First-principles data

- InB3N4 in P-6m2: PBE+D3(BJ) cell volume per atom 11.9 Å³/atom
- Mo2NbTi in Imm2: RPBE cell volume per atom 16.8 Å³/atom
- α-PbCsI3 in Pm-3m: PBEsol cell volume per atom 49.1 Å³/atom [measured: PbCsI3 (Pnma): volume = 44.51 Å³/atom (295 K, diffraction)]
- WGeSi in I4mm: PET-OMat-S (machine-learned potential) cell volume per atom 14.5 Å³/atom
- FeNi3Si4 in R3: PBEsol cell volume per atom 10.9 Å³/atom
- Zn4Mn3Ta in Cmmm, +1.5% biaxial strain in the (100) plane: PET-OMat-S (machine-learned potential) cell volume per atom 14.3 Å³/atom
- InBN2 in R3m, at 8 GPa: r²SCAN cell volume per atom 10.1 Å³/atom
- PtCo2As2 in Ibam: PBE cell volume per atom 14.6 Å³/atom
- Si2CGe in Pmn21: MACE-MPA-0 (machine-learned potential) (remark: doubtful: it relaxed to a cell whose proportions differ from the given one's by over 8%) cell volume per atom 14.7 Å³/atom
- Sn3CuAu2 in P63/mcm, +3% biaxial strain in the (0001) plane: PET-MAD-S 1.6 (machine-learned potential) cell volume per atom 22.4 Å³/atom
- BaIrAgIn2 in I4mm: PET-MAD-S 1.6 (machine-learned potential) cell volume per atom 25.1 Å³/atom
- ordered Hf0.25Zr0.25Ti0.5O2 in Cmm2, -0.5% uniaxial strain along [100]: PBEsol cell volume per atom 11.4 Å³/atom